compound; symmetry; method; volume [Å³ per atom]; lab value
fluorite-type CoSi2; Fm-3m; HSEsol; 12.2; volume 12.87 Å³/atom (diffraction)
B2 ScRu; Pm-3m; PBE0; 16.2; volume 16.43 Å³/atom (diffraction)
Pb2NbO2(SeO3)2Cl; P21; LAK; 17.2; volume 16.40 Å³/atom (293 K, diffraction)
AuCl3; P21/c; SCAN; 27.3; volume 26.81 Å³/atom (diffraction)
C15 HfZn2; -; HSE06; 16.6; volume 16.34 Å³/atom (diffraction)
monoclinic Li2ZrO3; -; r²SCANh; 10.1; -
zircon-type YCrO4; -; vdW-DF3-opt2; 13.2; volume 13.17 Å³/atom (diffraction)
K2PdSe10; Pbam; vdW-DF2; 32.9; -
clinopyroxene CaFeSi2O6; -; PBEsol, at 300 K with vibrations, on the crystal relaxed again in that; 11.2; volume 11.35 Å³/atom (diffraction)
rock salt PbSe; -; vdW-DF-cx; 28.6; volume 28.45 Å³/atom (120 K, diffraction)
magnesite (MgCO3); R-3c; PET-OMATPES (a learned potential that was trained on r²SCAN), at its own relaxed structure and not DFT's; 9.3; volume 9.30 Å³/atom (diffraction)
reedmergnerite (NaSi3BO8); -; r²SCAN+D3; 11.2; volume 11.33 Å³/atom (diffraction)
alpha-MoSi2; -; B3LYP; 13.8; volume 13.42 Å³/atom (diffraction)
hcp Er; -; vdW-DF2; 32.0; volume 30.64 Å³/atom (diffraction)
CsAg5Te3; P42/mnm; revTPSS; 26.5; volume 27.51 Å³/atom (diffraction)
ScF3; Pm-3m; r²SCAN+D3; 16.3; volume 16.15 Å³/atom (300 K, diffraction)
Heusler Co2TiSn; Fm-3m; r²SCANh; 13.9; volume 13.91 Å³/atom (diffraction)
B20 CoSi; P213; rev-vdW-DF2; 10.8; -
V2C; Pbcn; MS2; 10.7; volume 10.99 Å³/atom (diffraction)
NiSO4; Cmcm; rVV10; 10.9; volume 10.68 Å³/atom (diffraction)
GaF3; R-3c; r²SCAN-L; 11.7; volume 11.77 Å³/atom (293 K, diffraction)
Y5Si3; P63/mcm; HSEsol; 24.0; -
D024 HfPd3; P63/mmc; GGA-PBE; 16.1; volume 15.57 Å³/atom (diffraction)
LuAg2; I4/mmm; r²SCAN0; 20.2; -